compound & symmetry & system & experiment & method & remark & result \\
\hline
Li3SbO4 & P2/c & - & a = 5.158, b = 6.092, c = 5.14 Å (powder, X-ray Rietveld refinement, on the paper's own axes) & HSE06 hybrid DFT & - & density ρ 4.550 g/cm^3; average nearest-neighbour interatomic distance 1.995 Å; unit-cell parameter a 5.117 Å; lattice parameter b 6.080 Å; c 5.109 Å; conventional unit cell angle β 108.4 ° \\
C1 Ge2 Si7 & No. 160 & - & - & HSE06 hybrid DFT & - & calculated band gap Eg 0.00 eV \\
Cl6 Ir1 Mn1 & No. 5 & 2D form, 1 layer & - & rev-vdW-DF2 & - & ionization energy 6.33 eV \\
LaSc2Al2 & P4/mbm & (100) surface, 17.0 Å film & - & r2SCAN+D3(BJ)-ATM+SOC & doubtful: it includes the strain energy of another functional's geometry & specific surface energy 1.56 J/m² \\
Ge3 S2 Se2 Sn1 & No. 8 & neutral Ge-on-Sn antisite defect (GeSn) (3-fold site), 32-atom cell & - & PBEsol0 & - & calculated max. energy gap near EF 1.966 eV; calculated energy of the lowest unoccupied state relative to the highest occupied state 1.966 eV \\
Sc3GeTe2 & C2/c & - & - & HLE17 & - & average DOS within approximately ±0.4 eV of the Fermi level 0.530 states/eV per atom \\
Ag4 Pd1 Zn5 & No. 123 & - & - & HSE12s & - & average DOS within approximately ±0.2 eV of the Fermi level 0.237 states/eV per atom \\
Ir1 Ni3 Rh3 W1 & No. 115 & - & - & r2SCAN+rVV10 & - & net magnetization 0.42 μ_B/atom \\
Hf4FeGa & P4/mcc & - & - & MACE-MPA-0 (machine-learned potential) & - & V/N 19.2 Å³/atom \\
In1 Mn1 Sn1 & No. 127 & - & - & r2SCAN meta-GGA & - & net magnetization 0.90 μ_B/atom \\
NiAl2O4 & I41/amd & Te substituting for Al, 1 in 8 & - & r2SCAN meta-GGA & - & average DOS within approximately ±0.4 eV of the Fermi level 0.164 states/eV per atom; spin polarization near EF -99.97 %; total spin moment ms of the cell 7 μB; largest local spin magnetic moment μ_spin 1.572 μB \\
Cu1 Pr1 Sb2(100) & No. 129 & 4.3 Å film & - & DFT (PBEsol) & - & net magnetization 0.60 μ_B/atom \\
N5 Nb3 Ta1 V1 & No. 8 & - & - & rSCAN & doubtful: it includes the strain energy of another functional's geometry & mixing energy relative to Nb3V2N5 and Nb3Ta2N5 in the Cm structure 7.933 meV/atom \\
As1 Hg1 Pd5 & No. 123 & substitutional Co on the Pd site (CoPd) (12-fold site), 1 in 20 & - & r2SCAN meta-GGA & doubtful & energy of substitution 0.89 eV \\
Ti4ZnAlC2 & Amm2 & - & - & r2SCAN meta-GGA & - & average DOS within approximately ±0.4 eV of the Fermi level 0.530 states/eV per atom \\
Mn1 Nb5 Ni2 Ta4 & No. 12 & - & - & HSE06 hybrid DFT & - & average DOS within approximately ±0.4 eV of the Fermi level 0.683 states/eV per atom; mixing energy relative to Ta2Nb3Ni and Ta2Mn3Ni in the R-3m structure -0.322 meV/atom \\